With vdW-DF, we obtain for AuO2 in Cmcm a volume per atom of 14.9 Å3/atom.
With GGA-PBE, we obtain for CoAl2 in I4/mmm a volume per atom of 15.2 Å3/atom.
With GGA-PBE, we obtain for CuCl in I41/amd (+2.4% uniaxial strain along [100]) a volume per atom of 23.6 Å3/atom. In experiments on unstrained CuCl (P63mc), the volume is 21.25 Å³/atom (diffraction).
Calculations on ordered Ga0.5Al0.5N in Pmn2_1 with TPSS yield a volume per atom of 11.1 Å3/atom.
Calculations on GdScSb4 in Amm2 with GGA-PBE yield a volume per atom of 26.3 Å3/atom.
Calculations on antiperovskite Ca3SnO in Pm-3m with optB86b-vdW yield a volume per atom of 22.1 Å3/atom. Measurements on Ca3SnO (Pm-3m) find a volume of 22.59 Å³/atom (diffraction).
Calculations on Nb5MoC3B3 in P3m1 (at 7.5 GPa) with PET-MAD-S 1.6 (machine-learned potential) yield a volume per atom of 11.3 Å3/atom.
With GGA-PBEsol, we obtain for PdNiSi4 in R-3m (at 2.5 GPa) a volume per atom of 14.3 Å3/atom.